Within HSE06, Sc4YN5 (C2/m) is found to have a computed smallest valence-to-conduction band gap at the same k-point of 1.861 eV.

YAl2N3 (Cmc21) was studied in HSE06, where its computed smallest valence-to-conduction band gap at the same k-point equals 3.654 eV.

Within HSE06, CdZnS2 (R3m) is found to have a computed smallest valence-to-conduction band gap at the same k-point of 2.486 eV.

Within PBE0@PBE, α-AlH3(11-20) surface (11.2 Å thick film) is found to have a computed smallest valence-to-conduction band gap at the same k-point of 3.888 eV. When bulk AlH3 (R-3c) is measured, the optical gap is 3.72 eV (powder, UV-vis diffuse reflectance absorption edge).

matlockite-type BaFCl(1 0 0) surface (4.4 Å thick film) was studied in LDA, where its computed smallest valence-to-conduction band gap at the same k-point equals 5.516 eV.

Within PBEsol, AlGa3N4(0 1 0) surface (Cm) (4.7 Å thick film) is found to have a computed smallest valence-to-conduction band gap at the same k-point of 1.464 eV. In the lab, AlGa3N4 (alloy, P63mc) shows a band gap of 3.95 eV (film, 106 nm, 300 K, spectroscopic ellipsometry).

Within WC, Cd2Hg3ZnTe6 (Cm) is found to have a computed smallest valence-to-conduction band gap at the same k-point of 0.230 eV.

Within PBE0@PBE, Mg5ZnO6(1 0 0) surface (C2/m) (19.0 Å thick film) is found to have a computed smallest valence-to-conduction band gap at the same k-point of 5.842 eV.

Within HSE06@PBE, a sheet of YCl3 (C2/m) (1 layer thick) is found to have a computed smallest valence-to-conduction band gap at the same k-point of 6.603 eV.

Cd2SSe(1 0 0) surface (Pmn21) (6.2 Å thick film) was studied in HSE06@PBE, where its computed smallest valence-to-conduction band gap at the same k-point equals 2.807 eV.

A sheet of MoSSe (P63mc) (2 layers) was studied in HSE06@PBE, where its computed smallest valence-to-conduction band gap at the same k-point equals 1.683 eV.

Within HSE06, In6Te3Se2S (Cm) is found to have a computed smallest valence-to-conduction band gap at the same k-point of 0.701 eV.